Simulation summary

Ti6CO2 (P-31m) | r²SCAN | magnetization M 0.00 μB per atom
monoclinic PtAuO4 (#14) | r²SCAN | crystallographic density Dx 11.43 g/cm^3 | cohesive energy of the solid 3.67 eV/atom | electronic DOS g(EF) 0.166 per eV per atom
In2SiTe5 (C2) | r2SCAN+rVV10 | ΔHf -0.26 eV/atom
orthorhombic Ru2WReO8(1 0 1) surface (#34) | r²SCAN | γ_surf 1.61 J m-2
rhombohedral K2Na2CdP2 (#166) | HSE | theoretical smallest direct gap 1.62 eV | theoretical E_gap with SO coupling 1.28 eV
cubic Gd2Ru2O7 (gadolinium ruthenate) (#227) | r²SCAN | ΔHf -2.40 eV/atom
trigonal Au3Ga4Al2(0001) surface (#164) | r²SCAN | work function Φ 4.51 eV
triclinic NiGe2O5 (#2) | r2SCAN+U | ΔHf -1.71 eV/atom
cubic MnFe3(1 0 0) surface (#221) | r²SCAN | γ_surf 2.38 J m-2
orthorhombic RbTlFeCrVO5(PO4) (#62) | r2SCAN+U | stabilisation energy of spiral magnetic order with respect to the lowest-energy collinear order 0.0 meV per magnetic atom | angular deviation δθ from collinearity for the nearest twisted spin pair in the magnetic spiral 0.00 degrees | spin-spiral twist rate q 0 ° per nm
hexagonal CoPd5Ge3 (#189) | r²SCAN | crystallographic density Dx 10.18 g/cm^3 | decomposition energy (negative if stable) 40 meV atom⁻¹ | cohesive energy of the solid 4.50 eV/atom | electronic DOS g(EF) 0.30 per eV per atom
Ga2SiS5 (C2221) | r2SCAN+rVV10 | crystallographic density Dx 3.22 g/cm^3 | decomposition energy (negative if stable) 14 meV atom⁻¹ | cohesive energy of the solid 4.06 eV/atom
monoclinic PrEuTiO4 (#14) | r2SCAN+U | crystallographic density Dx 6.82 g/cm^3 | decomposition energy (negative if stable) 62 meV atom⁻¹
orthorhombic Y2CuO4 (#64) | HSE | largest local moment 0.66 μB | magnetization 0.00 T | ferromagnetic stabilization energy relative to the lowest competing magnetic order -135 meV per magnetic atom
NiP2O6 (C2/c) | r²SCAN | mean atomic volume 11.0 Å3/atom
rhombohedral Na4YTi3Se8 (#166), double counting: fixed, bands: pbesol, kelvin: 600 | PBEsol+DMFT at 600 K with a fixed double counting, paramagnetic | charge gap of the paramagnetic DMFT solution 0.0 eV | DFT+DMFT mass enhancement factor 2.21 | Sommerfeld constant per formula unit calculated within DMFT 86.9 mJ/(mol K²) | largest long-lived local moment of the paramagnet along a single axis from dynamical mean-field theory 0.84 μB | largest equal-time local moment along one axis in DMFT 1.57 μB
monoclinic PtVO2 (#12) | r2SCAN+U | largest local moment 1.47 μB | magnetization 0.00 T | unsigned degree of spin polarisation at EF 0.00 % | ferromagnetic stabilization energy relative to the lowest competing magnetic order -67 meV per magnetic atom
trigonal V2OF2 (#164) | r2SCAN+rVV10 | largest local moment 2.11 μB | magnetization 0.00 T | ferromagnetic stabilization energy relative to the lowest competing magnetic order -283 meV per magnetic atom
C38-type manganese aluminum germanide | r²SCAN | mean atomic volume 14.8 Å3/atom; vs measured: volume = 15.15 Å³/atom (diffraction)
orthorhombic Ga4O5 (#62) | r²SCAN | crystallographic density Dx 4.67 g/cm^3 | decomposition energy (negative if stable) 57 meV atom⁻¹ | cohesive energy of the solid 4.73 eV/atom
trigonal Li4MnTe3 (#164) | r2SCAN+rVV10 | largest local moment 4.37 μB | magnetization 0.00 T | ferromagnetic stabilization energy relative to the lowest competing magnetic order -60 meV per magnetic atom
trigonal AlMo2(BO3)3 (#147) | r2SCAN+U | B0 204 GPa
tetragonal CuFe5N4 (#123) | r²SCAN | ΔHf 0.05 eV/atom
orthorhombic CaVO3, double counting: following, bands: pbesol, kelvin: 600 | PBEsol+DMFT at 600 K | minimum of the magnetic-ion character at the VBM and at the CBM (DMFT, 0 if gapless or if the gap is set by a wide band) 0.00 %
tetragonal NiZn2Al (#123) | r²SCAN | magnetization M 0.00 μB per atom
HfMnZn2 (P3m1) | r²SCAN (remark: the magnetic order is undecided) | largest local moment 3.16 μB | magnetization 0.10 T | unsigned degree of spin polarisation at EF 1 % | ferromagnetic stabilization energy relative to the lowest competing magnetic order -71 meV per magnetic atom
BiRuTaO7 (P-1) | r2SCAN+rVV10 | magnetization M 0.00 μB per atom
monazite-type calcium selenate | r²SCAN | B0 54 GPa
monoclinic GeIrF8 (#5) | r2SCAN+rVV10 (remark: the magnetic order is undecided) | magnetization M 0.00 μB per atom
monoclinic Sr2Mg3O5 (#12) | r²SCAN | crystallographic density Dx 4.33 g/cm^3 | decomposition energy (negative if stable) 231 meV atom⁻¹ | cohesive energy of the solid 5.04 eV/atom
rhombohedral Ba4Tc3O12 (#166) | GGA-PBEsol | ΔHf -2.25 eV/atom
orthorhombic CaTa2O6 (calcium metatantalate) (#26) | HSE | theoretical band-gap energy 4.57 eV; vs measured: CaTa2O6 (phase not stated): band gap = 4.0 eV